At the HSE level, orthorhombic CaCu2O3 in Pmmn (uniaxially strained by -3% along [100]) shows a theoretical bandgap energy of 0.00 eV.
According to BEEF-vdW, monoclinic CdSn5Te6 in C2/m ((001)-plane biaxial strain: +3%, cell clamped out of plane) has a strain energy of 14.25 meV/atom and a direction-averaged in-plane stress σ_ip (positive for tension) of 2.163 GPa.
According to HSE, monoclinic NiTa2Se6 in C2/m (under 1 GPa) has a theoretical bandgap energy of 0.00 eV.
According to vdW-DF-C09, orthorhombic Cr4Cu2CN in Pmm2 has an average DOS within approximately ±0.2 eV of the Fermi level of 0.754 states/eV per atom and a highest spin moment of any atom of 0.002 Bohr magnetons.
According to GGA-PBEsol, monoclinic GaBi in P2/m has an average DOS within approximately ±0.2 eV of the Fermi level of 0.482 states/eV per atom and a mean carrier speed at the Fermi energy of 10.05 10⁵ m/s.
According to SevenNet-0 (machine-learned potential), MoAg2 in Immm has a mean atomic volume of 16.8 Å³/atom.
At the HSE level, Sr4Ni3P in Pmm2 shows a theoretical bandgap energy of 0.00 eV.
According to GGA-PBEsol, In5C3N in P63mc (+1.5% biaxial strain in the (10-10) plane) has a mean atomic volume of 16.8 Å³/atom.
According to r²SCAN+rVV10, trigonal Li2ReBr6 in P-31m (remark: not the ground state; doubtful) has an electron effective mass of 2.29 m0.
At the HISS level, tetragonal Sc2CoPb in P4/mmm shows a spin polarisation of the electronic states near the Fermi level of -10.00 %.
At the OFR2 level, rhombohedral CsRb2Au3Sb2 in R-3m (remark: doubtful: it includes the strain energy of another functional's geometry) shows a formation enthalpy of -0.49 eV atom⁻¹.
At the evGW@r²SCAN level, LiAgCrO4 in I-4 (+3.6% uniaxial strain along [001]) shows a theoretical minimum direct energy gap of 5.739 eV and a median photon energy of the optical transitions of 9.612 eV.
According to r²SCAN, tetragonal SrCuAs in I41md has a mean atomic volume of 22.4 Å³/atom.
According to r²SCAN, tetragonal SrCu2SiS4 in P-42c (under 6 GPa) (remark: doubtful) has an electron effective mass of 0.43 m0.
At the DFT-LDA level, cubic IrSi in Pm-3m (in the unit cell of CoSi) shows a theoretical bandgap energy of 0.00 eV.
According to r²SCAN, Ta2W6NbCr in Amm2 has a mean atomic volume of 16.0 Å³/atom.
Experimentally, U3O8 (Amm2) has a band gap of 1.89 eV (film, UV-vis spectroscopy). According to OFR2, hexagonal U3O8 (input structure: Amm2 (No. 38)) (remark: doubtful) has a theoretical bandgap energy of 0.00 eV.
According to PBEsol+DMFT, orthorhombic TiBrI2 in Ama2 (uniaxially strained by +2% along [010]) has a theoretical bandgap energy of 0.00 eV.
According to GGA-PBEsol, orthorhombic FrCsMnF5 in Pmmm has a magnetization M of 0.00 μ_B/atom.
According to PET-OMAD-S (machine-learned potential), tetragonal CdAl2Te4 in P-42m (in the unit cell of ZnAl2Te4) has an incompressibility of 42 GPa.
At the HSE03 level, tetragonal Ca2OSe in P4/nmm shows a theoretical minimum direct energy gap of 3.324 eV.
According to r²SCAN, monoclinic Mg3CdHf4Co6 in Pm has a mean atomic volume of 16.0 Å³/atom.
According to SevenNet-0 (machine-learned potential), monoclinic Sr2ZrPbO6 in P21/c has a mean atomic volume of 14.8 Å³/atom.
According to optB86b-vdW, monoclinic Nb2Re2S7Te in Pm has a harmonic mean of the directional hole effective masses of 1.262 m0.